First-principles data

monoclinic C12H20CoN2O12 (C2/m), at 0.5 GPa by rVV10 → volume 9.0 Å³ per atom [measured: C12H20CoN2O12 (C2/m) at ambient pressure: volume = 9.18 Å³/atom (293 K, diffraction)]
C8H12Cl4N4O2V2 (P-1), at 0.5 GPa by HSE06+D3 → largest spin moment on one atom 1.047 μB